1. hexagonal EuTl3 intermetallic in No. 194: r²SCAN+rVV10 volume per atom 27.8 Å^3/atom; vs lab value: EuTl3 (Pm-3m): volume = 26.26 Å³/atom (diffraction)
2. tetragonal CsNaSe (cesium sodium selenide) in No. 129: r²SCAN+rVV10 enthalpy of formation -1.34 eV/atom
3. α-mercurous molybdate: r2SCAN electronic dielectric permittivity εel (r2SCAN meta-GGA) 6.17
4. monoclinic TiFeLaCaO6 in No. 7: r2SCAN total magnetic moment per atom 0.00 μB/atom